{"formula": "anatase TiO2 with 2 Al for Ti and 2 interstitial H in 8 formula units", "case": "lowest arrangement found, stress-free, space group P21, the ideal anatase cell's axes a ≤ b", "xc": "DFT-PBEsol", "remark": "not checked against measurements", "cell length a [Å]": 3.709, "cell parameter along the b axis [Å]": 3.709, "c-axis lattice constant [Å]": 9.637, "Vf.u. [Å³]": 33.14, "maximum angular distortion of the unit cell from 90° [degrees]": 0.3}
{"formula": "zinc blende AlN with Ca on 25% of the cation sites and Zr on 25% of the cation sites", "case": "stress-free, one quasi-random Al24Ca12Zr12N48 cell", "xc": "DFT-r2SCAN", "remark": "not checked against measurements", "a-axis lattice parameter [Å]": 4.739}
{"formula": "wz-AlN:Zn,Si with 8.33% Zn and 8.33% Si as percentages of all cation sites", "case": "(0001) film at -1% biaxial strain, one quasi-random Al40Zn4Si4N48 cell", "xc": "DFT-PBEsol", "remark": "not checked against measurements", "a-axis lattice parameter [Å]": 3.078, "c-axis lattice parameter [Å]": 5.027}
{"formula": "perovskite SrTiO3 with 4 Ba for Sr in 8 formula units", "case": "one quasi-random cell, (001) film clamped to the lattice of SrMoO3, space group Cc, pseudocubic axes a ≤ b", "xc": "DFT-PBEsol", "remark": "not checked against measurements; for one orientation of the dopants", "cell length a [Å]": 3.951, "cell parameter along the b axis [Å]": 3.951, "c-axis lattice constant [Å]": 3.928, "Vf.u. [Å³]": 61.32, "mean octahedron–anion–octahedron bond angle [degrees]": 173.7, "maximum angular distortion of the unit cell from 90° [degrees]": 0.1}
{"formula": "B2 AlIr", "xc": "DFT-PBEsol", "a-axis length [Å]": 2.9892, "measured": "a = 2.988 Å (B2, Ir-rich, nominal 49 at.% Al, ingot alloy, XRD)"}
{"formula": "Nb4NiSi", "sg": "P4/mcc", "xc": "DFT-r2SCAN", "a-axis length [Å]": 6.219, "c-axis lattice parameter [Å]": 4.947}
{"formula": "polar orthorhombic (space group No. 29) HfO2 with La on 6.25% of cation sites, compensating V_O on 1.56% and uncompensated V_O on 3.12% of O sites", "case": "stress-free, one quasi-random Hf30La2O61 cell", "xc": "r²SCAN+rVV10", "remark": "not checked against measurements", "a-axis lattice parameter [Å]": 5.252, "unit-cell edge b [Å]": 5.032, "c-axis lattice parameter [Å]": 5.077}
{"formula": "Hf0.5Zr0.5O2:Ce (Pca2₁, Ce on 6.25% of cation sites)", "case": "(001) film at -1% biaxial strain, one quasi-random Hf15Zr15Ce2O64 cell", "xc": "DFT-r2SCAN", "remark": "not checked against measurements", "a-axis lattice parameter [Å]": 5.233, "unit-cell edge b [Å]": 5.028, "c-axis lattice parameter [Å]": 5.140}
{"formula": "HfO2:Lu (Pca2₁, 12.5% cation-site substitution, 3.12% of O sites vacant for charge balance)", "case": "stress-free, one quasi-random Hf28Lu4O62 cell", "xc": "DFT-HSE06", "remark": "not checked against measurements", "a-axis lattice parameter [Å]": 5.247, "unit-cell edge b [Å]": 5.064, "c-axis lattice parameter [Å]": 5.112}
{"formula": "C", "sg": "Fd-3m, cubic", "case": "under a constant hydrostatic pressure of 8 GPa", "xc": "DFT-PBEsol", "a-axis length [Å]": 3.534, "measured": "C (diamond, Fd-3m) at ambient pressure: a = 3.57 Å"}
{"formula": "rutile TiO2 with 1 Ca for Ti and 2 F for O in 16 formula units", "case": "lowest arrangement found, stress-free, space group P1, the ideal rutile cell's axes a ≤ b", "xc": "r²SCAN+rVV10", "remark": "not checked against measurements; the rutile cell can't hold a distortion that may lower it", "cell length a [Å]": 4.615, "cell parameter along the b axis [Å]": 4.620, "c-axis lattice constant [Å]": 2.991, "Vf.u. [Å³]": 31.89, "maximum angular distortion of the unit cell from 90° [degrees]": 0.5}
{"formula": "zinc blende Ga0.75Sc0.25N doped with 12.5% Y on the cation sites", "case": "stress-free, one quasi-random Ga30Sc12Y6N48 cell", "xc": "DFT-r2SCAN", "remark": "not checked against measurements", "a-axis lattice parameter [Å]": 4.686}